DFT results

α-Sr2VO4 (space group I4/mmm), Na substituting for V, 1 in 5 by DFT-r2SCAN -> mean density of states in a window of roughly ±0.4 eV centred on E_F 0.227 states/eV per atom, spin polarization P close to the Fermi level 45.69 %, total magnetization of the cell 0.983 μ_B, largest single-site spin moment (m_max) 0.213 μ_B
GeSi5 (space group Amm2), substitutional Sn impurity at the Ge site, 1 in 12 by PET-OMat-S (machine-learned potential) -> substitutional energy 0.50 eV
MgZnGa2Al2O8 (space group Imm2), neutral O vacancy (next to 1 Al, 2 Ga and 1 Mg), 28-atom cell by GW (G₀W₀@r2SCAN) -> calculated largest gap near E_F 3.909 eV, calculated HOMO-LUMO gap 3.909 eV
GaAl2N3 (space group C2/m), substitutional P impurity at the N site (site 1 of 4), 1 in 18 by DFT-HSE06 -> calculated largest gap near E_F 2.808 eV, calculated HOMO-LUMO gap 2.808 eV [measured: GaAl2N3 (alloy, P63mc): band gap = 4.87 eV (film, optical transmittance and reflectance)]
Pd2AuZn (space group Fm-3m), (110) slab, 11.0 Å film by DFT-HSE06 -> calculated VBM–CBM gap 0.00 eV
Rh4PtAl5 (space group P4/mmm), neutral Al vacancy (site 2 of 3), 40-atom cell, from the pure elements by DFT-PBEsol -> formation energy 2.07 eV
MgSc2Si2 (space group P4/mbm), substitutional Nb impurity at the Sc site, 1 in 12 by DFT-r2SCAN -> cell parameter a 6.861 angstrom, c lattice constant 3.897 angstrom, mean dopant–neighbour distance over the 6 closest atoms 2.756 angstrom, relative change in volume per atom -1.599 %
Zr2TiVS8 (space group P-3m1) by PBEsol+DMFT -> maximum dynamically screened moment of a d shell in the paramagnetic state 0.931 μ_B, maximum instantaneous local moment of a d shell 1.899 μ_B
GaAlSe3 (space group Cmc2_1) by SevenNet-0+D3(BJ) (machine-learned potential) -> cell volume per atom 22.7 Å^3/atom
Nb2W2Mo (space group Fmm2), (010) slab, 6.8 Å film by BEEF-vdW -> work function Φ 4.88 eV
PdN2O6 (space group P2_1/c), two-dimensional crystal, 1 layer by r2SCAN+rVV10 (remark: doubtful) -> harmonic mean of the directional hole effective masses 3.055 m0
Zn4STe3 (space group P1), neutral Te vacancy (site 1 of 3), 32-atom cell by r2SCAN+D3(BJ) -> calculated largest gap near E_F 1.531 eV, calculated HOMO-LUMO gap 1.531 eV
Ir2ZnGa (space group P4/mmm) by DFT-HSE06 -> mean density of states in a window of roughly ±0.4 eV centred on E_F 0.197 states/eV per atom
Mg2SeTe (space group I-42d), (110) slab, 13.1 Å film by MS-B86bl -> calculated minimum direct energy gap 3.162 eV
Pd4Cu5 (space group I4/mmm), (110) slab, 17.0 Å film by DFT-HSE06 (remark: doubtful: it includes the strain energy of another functional's geometry) -> surface energy per unit area 1.37 J m-2
Sc4Ga3Si (space group Pmm2) by DFT-r2SCAN -> cell parameter a 3.811 angstrom, unit cell dimension b 4.041 angstrom, c lattice constant 10.11 angstrom
La2AgAl7 (space group P-4m2) by DFT-PBEsol -> mean density of states in a window of roughly ±0.4 eV centred on E_F 0.391 states/eV per atom
Hf5ZrRu6 (space group Cmmm), neutral Zr-on-Hf antisite (site 3 of 3), 36-atom cell by DFT-r2SCAN -> mean density of states in a window of roughly ±0.4 eV centred on E_F 0.234 states/eV per atom
Ti2NbRh3 (space group P4/mmm) by DFT-r2SCAN -> mean density of states in a window of roughly ±0.2 eV centred on E_F 0.902 states/eV per atom
HfW2RuO8 (space group Cmm2), (010) slab, 3.4 Å film by DFT-r2SCAN -> E_vac − E_VBM 6.66 eV
Mn2ZrSe4 (space group P-1) by DFT-r2SCAN -> magnetic moment 1.40 μB per atom
InGaSb2 (space group R3m), neutral Sb-on-Ga antisite (site 1 of 2), 32-atom cell by DFT-r2SCAN -> mean density of states in a window of roughly ±0.4 eV centred on E_F 0.140 states/eV per atom
AgCuZn2 (space group I-4m2), neutral Cu-on-Zn antisite (site 1 of 2), 36-atom cell, from the pure elements by DFT-HSE06 (remark: doubtful: it includes the strain energy of another functional's geometry) -> formation energy 0.13 eV
MnSnSb2O8 (space group Cmmm) by DFT-HSE06 (remark: not the ground state; doubtful: it includes the strain energy of another functional's geometry) -> ΔE_f -1.56 eV per atom
Sr2TcO4 (space group I4/mmm) by DFT (LDA) (remark: doubtful: it includes the strain energy of another functional's geometry) -> ΔE_f -2.73 eV per atom
Mo2S2SeTe (space group Pm) by r2SCAN+D3(BJ) -> calculated minimum direct energy gap 1.355 eV
Mn11Si5 (space group Pm-3m), neutral Si-on-Mn antisite (next to 3 Mn and 5 Si), 32-atom cell, Si-rich by DFT-r2SCAN (remark: doubtful) -> formation energy -0.60 eV
V5Cr4Ni (space group P4/mmm), (110) slab, 4.1 Å film by DFT-PBEsol -> mean density of states in a window of roughly ±0.2 eV centred on E_F 1.481 states/eV per atom
Ni7GaAs2 (space group I4/mmm) by BEEF-vdW (remark: doubtful: it includes the strain energy of another functional's geometry) -> ΔE_f -0.22 eV per atom
Mg3Ru (space group I4/mmm), neutral Ru vacancy, 32-atom cell by DFT (LDA) -> mean density of states in a window of roughly ±0.4 eV centred on E_F 0.538 states/eV per atom
dolerophanite (Cu2SO5), substitutional P impurity at the O site (site 3 of 4), 1 in 20 by DFT-r2SCAN -> total magnetization of the cell 5 μ_B, largest single-site spin moment (m_max) 0.693 μ_B
CePdSb2 (space group P4/nmm), neutral Pd vacancy, 32-atom cell, from the pure elements by DFT-PBEsol -> formation energy 1.00 eV